At the DFT (r2SCAN) level, Rh (space group R-3m) (at 4.5 GPa) shows a change in volume of -1.531 %.

At the DFT (r2SCAN) level, SrCu₂O₃ (space group Pmmn) (under 20 GPa) shows a volume of 11 Å³/atom.

At the BLYP level, Ca₂Ag (space group Pnma) shows a density of states within about 0.4 eV of the Fermi level of 0.833 states/eV per atom.

According to hybrid DFT (HSE06), BaNa₂GeSSe₃ (space group Cmc2₁) has a density of 4.015 g/cm³, a mean distance to the nearest neighbour of 2.522 Å, a lattice constant a of 10.86 Å, a lattice constant b of 9.964 Å and a lattice constant c of 8.025 Å.

According to DFT (r2SCAN), ZrTi2MoN4 (space group R3m) (-1.5% biaxial strain in the (0001) plane, other dimensions held) (remark: doubtful: the average over energy may be far from the value at the Fermi level itself, and can even change the other way) has a density of states within about 0.2 eV of the Fermi level of 0.419 states/eV per atom.

At the mTASK level, AsNO (space group Cc) shows a theoretical band gap of 4.4 eV.

At the hybrid DFT (HSE06) level, CdNi₅ (space group Cmmm) shows a net magnetic moment of 0.6 μB/atom.

At the WC level, TiFeNi₂ (space group I4/mmm) shows a formation energy of -0.3 eV/atom.

At the PET-OMat-S (machine-learned potential) level, GaVSe₄ (space group P2₁2₁2) shows an energy relative to the Pnc2 order of 2.865 meV/atom.

According to RPA@r²SCAN, AgPd₂Zn (space group P4/mmm) (input structure in space group P4/mmm) has a formation energy of -0.4 eV/atom.

At the PBEsol+SOC level, LaNiGe (space group P63/mmc) shows a density of states within about 0.2 eV of the Fermi level of 1.062 states/eV per atom.

At the r²SCAN+D3(BJ)-ATM level, C4H9Cl2F3O3PTeSb (space group P21/c) shows a lowest optical phonon at the zone centre (negative if imaginary) of 31.50 cm⁻¹.

According to DFT-PBEsol, Y₃CoC₄ (space group C2/m) has a formation energy of -0.3 eV/atom.

At the PET-OMat-S (machine-learned potential) level, MnAu₆Ag₂ (space group C2/m) shows a formation energy of -0.1 eV/atom.

According to hybrid DFT (HSE06), Cr₂ZrS₄ (space group C2/m) (antiferromagnetic order between adjacent (001) planes) has a theoretical band gap of 0.0 eV.

According to DFT-PBEsol, MgSc₂SnO (space group P4/mmm) has a volume of 19 Å³/atom.

According to DFT (r2SCAN), V₃Cr₃RhGa (space group R3) (cell parameters taken from V₃Mo₃RhGa) (remark: doubtful) has a density of states within about 0.2 eV of the Fermi level of 0.690 states/eV per atom, a spin polarisation near the Fermi level of -28.24 % and a largest spin moment on one atom of 2.713 μB.

At the SevenNet-0 (machine-learned potential) level, PbHg₂SeTe₂ (space group P3m1) (remark: without LO-TO splitting) shows a highest zone-center phonon frequency of 137 cm-1.

At the hybrid DFT (HSE06) level, Ni₆Pd₂Sn₃Sb (space group Pmm2) (+1% axial strain along [001] at fixed cross-section) shows a density of states within about 0.4 eV of the Fermi level of 0.438 states/eV per atom, an energy relative to the unstrained cell of 1.132 meV/atom and a uniaxial stress, positive in tension of 2.078 GPa.

According to BEEF-vdW, TiNi4 (space group R-3m) has a formation energy of 0.0 eV/atom.

At the DFT-PBEsol level, δ-AuSn (-1% (0001) biaxial strain) shows a density of states within about 0.2 eV of the Fermi level of 0.328 states/eV per atom, a mean Fermi velocity of 11.55 10⁵ m/s, an energy relative to the unstrained cell of 2.602 meV/atom and a mean in-plane stress, positive in tension of -1.672 GPa.

According to MACE-MPA-0 (machine-learned potential), ordered Sn₀.₆₂₅Ge₀.₃₇₅O (space group P4mm) (P4mm-ordered, unlike-pair fraction 33%) (remark: doubtful: it includes the strain energy of another functional's geometry) has a formation energy of -1.3 eV/atom.

In the lab, unstrained C17H15NO4 (P1) shows a volume of 10.02 Å³/atom (293 K, diffraction). At the r²SCAN+D3(BJ) level, C17H15NO4 (space group P1) (+1% biaxial strain in the (001) plane) shows a volume of 9 Å³/atom.

At the rev-vdW-DF2 level, MnBr₃ (space group R3̄) (ferromagnetic) shows a largest spin moment on one atom of 3.719 μB.

According to DFT (r2SCAN), Ba₂ZnAsSb (space group Cmc2₁) has a volume of 35 Å³/atom.

According to GAM, Ni₇Pb (space group Fm3̄m) has a net magnetic moment of 0.4 μB/atom.

According to PET-OMat-S (machine-learned potential), La4CoAg2 (space group C2/m) (at 4 GPa) (remark: doubtful: it relaxed to a cell whose proportions differ from the given one's by over 8%) has a volume of 26 Å³/atom.

At the vdW-DF level, SrVAsO6 (space group P312) (remark: doubtful: it includes the strain energy of another functional's geometry) shows a formation energy of -2.1 eV/atom.

According to rev-vdW-DF2, HfZrV₂Se₈ (space group P2/m) (under 4 GPa) has a net magnetic moment of 0.2 μB/atom.

Experiment gives unstrained SO3 (P21/c) a volume of 13.78 Å³/atom (diffraction). According to PET-OMat-S+D3(BJ) (machine-learned potential), SO₃ (space group P2₁/c) (+2% (001) biaxial strain) has a volume of 14 Å³/atom.

Measurements on GaP (F-43m) find an electron mass of 0.25 m_e (n-type, cyclotron mass, B along [100], pulsed-field cyclotron resonance). At the DFT-PBEsol level, wurtzite GaP (space group P6₃mc) (under +4.5% shear between [11̄00] and [0001]) (remark: doubtful) shows a mean electron effective mass of 0.29 m_e.

According to LDA+SOC, TiNb₂Mn₃ (space group P4/mmm) (remark: doubtful: the average over energy may be far from the value at the Fermi level itself, and can even change the other way) has a density of states within about 0.2 eV of the Fermi level of 0.781 states/eV per atom.